{"formula": "TlSe-type InGaTe₂", "xc": "r2SCANh", "calculated widest gap near the Fermi level [eV]": 0.443, "calculated gap between filled and empty levels [eV]": 0.443}
{"formula": "CaGa4O7", "sg": "C2/c", "case": "Pd substituting for Ga (site 1 of 2), 6.25% Pd", "xc": "r2SCAN0", "calculated widest gap near the Fermi level [eV]": 3.883, "calculated gap between filled and empty levels [eV]": 3.883, "net spin moment of the cell [μB]": 1, "largest spin moment on one atom [μB]": 0.577}
{"formula": "monoclinic LaAlGeO₅", "sg": "C2/c, monoclinic", "case": "V_La⁰ defect, supercell of 32 atoms", "xc": "AM05", "calculated widest gap near the Fermi level [eV]": 3.623, "calculated gap between filled and empty levels [eV]": 0.102}
{"formula": "orthorhombic YCuS₂", "sg": "Pnma, orthorhombic", "xc": "DFT-PBEsol", "calculated widest gap near the Fermi level [eV]": 1.481, "calculated gap between filled and empty levels [eV]": 1.481}
{"formula": "pyrite-type GeN₂", "case": "As_N defect, 12.5% As-doped", "xc": "SCAN0", "calculated widest gap near the Fermi level [eV]": 2.776, "calculated gap between filled and empty levels [eV]": 2.776}
{"formula": "tetragonal Cu₂MnSiS₄", "sg": "I4̄2m, tetragonal", "xc": "hybrid DFT (HSE06)", "calculated widest gap near the Fermi level [eV]": 2.463, "calculated gap between filled and empty levels [eV]": 2.463, "largest spin moment on one atom [μB]": 4.447, "experiment": "Cu2MnSiS4 (Pmn21): ordered moment = 4.1 μB (for Mn, 2 K, neutron powder diffraction)"}
{"formula": "Ba3ZrFe2O9", "sg": "P-3m1", "case": "S substituting for O (next to 2 Fe), 3.7% S", "xc": "HISS", "remark": "doubtful: the cells may differ in a second way, such as a distortion that only some of them made, so their differences needn't come from the stated change", "calculated widest gap near the Fermi level [eV]": 1.562, "calculated gap between filled and empty levels [eV]": 1.562, "largest spin moment on one atom [μB]": 3.978}
{"formula": "rhombohedral MgSc₂MoO₆", "sg": "R3, rhombohedral", "case": "V_Mo⁰ defect, supercell of 40 atoms", "xc": "HSE12", "calculated widest gap near the Fermi level [eV]": 1.839, "calculated gap between filled and empty levels [eV]": 0.938, "net spin moment of the cell [μB]": 2, "largest spin moment on one atom [μB]": 0.549}
{"formula": "orthorhombic Ti₃GeO₈", "sg": "Cmmm, orthorhombic", "xc": "TM", "calculated widest gap near the Fermi level [eV]": 1.669, "calculated gap between filled and empty levels [eV]": 1.669}
{"formula": "GdFeO3-type YTiO₃", "xc": "DFT-PBEsol", "calculated widest gap near the Fermi level [eV]": 2.930, "calculated gap between filled and empty levels [eV]": 0.000, "experiment": "band gap = 1.0 eV (perovskite, Mott insulator)"}
{"formula": "trigonal Sr₃HfGe₂O₉", "sg": "P3̄m1, trigonal", "case": "P_O defect (next to 1 Ge and 1 Hf), 1 out of 27", "xc": "DFT (r2SCAN)", "remark": "doubtful", "calculated widest gap near the Fermi level [eV]": 1.152}
{"formula": "triclinic Cu₂CdIn₂Se₅", "sg": "P1, triclinic", "case": "V_Cu⁰ defect (site 2 of 2), supercell of 30 atoms", "xc": "hybrid DFT (HSE06)", "calculated widest gap near the Fermi level [eV]": 0.824, "calculated gap between filled and empty levels [eV]": 0.000}
{"formula": "tetragonal KTaN₂", "sg": "I4̄2d, tetragonal", "xc": "RS-DDH", "calculated widest gap near the Fermi level [eV]": 4.036, "calculated gap between filled and empty levels [eV]": 4.036, "experiment": "KTaN2 (Pbca): band gap = 2.5 eV (powder, diffuse reflectance)"}
{"formula": "pyrite-type SiN₂", "case": "Pt_Si defect, 12.5% Pt-doped", "xc": "revM11", "calculated widest gap near the Fermi level [eV]": 10.43, "calculated gap between filled and empty levels [eV]": 10.43}
{"formula": "tetragonal Na₂TlNbO₄", "sg": "I4̄2m, tetragonal", "case": "Neᵢ⁰ defect, supercell of 32 atoms", "xc": "TM", "calculated widest gap near the Fermi level [eV]": 3.217, "calculated gap between filled and empty levels [eV]": 3.217}
{"formula": "Mg₂MnI₆", "case": "freestanding sheet", "xc": "optPBE-vdW", "calculated widest gap near the Fermi level [eV]": 1.728, "calculated gap between filled and empty levels [eV]": 1.728}